Formula; Symmetry; System; Functional; Result; measured
double perovskite LiBa₂IO₆; -; -; r²SCAN; E_f -2.05 eV atom⁻¹; -
Li₂Mn₂OS₂; I4/mmm; -; r²SCAN; "maximum spin polarization of the current over all directions 0.0 %; max. AM spin splitting 0.00 eV; mean altermagnetic band splitting 0.000 eV; energy of the lowest non-altermagnetic order relative to the lowest altermagnetic order -0.5 meV per magnetic atom"; -
YBiO₂Br₂; P4/nmm; -; r2SCAN+rVV10; V/N 20.5 Å3/atom; -
LuRuO₄; Pca2₁; -; HSE; calculated minimum direct energy gap 1.92 eV; -
Li₄CoFeO₆; Cm; -; r²SCAN; calculated bandgap 0.78 eV; -
CuHBr₂F; Pnma; -; GGA-PBEsol; "ρ 4.19 g/cc; density of states at the Fermi level 0.43 per eV per atom"; -
Tl₂SiBr₆; Fm3̄m; -; GGA-PBE; V/N 31.8 Å3/atom; -
CaGeBr4; R-3m; -; HSE; calculated minimum direct energy gap 3.34 eV; -
BaCuF₄; Cmcm; -; HSE; V/N 14.6 Å3/atom; BaCuF4 (Cmc21): volume = 14.46 Å³/atom (diffraction)
Li₃RhZn₂; P4/mmm; ISPIN = 1; r²SCAN; "ρ 4.43 g/cc; cohesion energy 2.43 eV atom⁻¹; density of states at the Fermi level 0.31 per eV per atom"; -
Na2Fe2MoO5; P21; -; r2SCAN+U; calculated bandgap 1.02 eV; -
Cu₂ZnSiTe₄; P4̄2c; -; r²SCAN; total magnetic moment per atom 0.00 μ_B/atom; -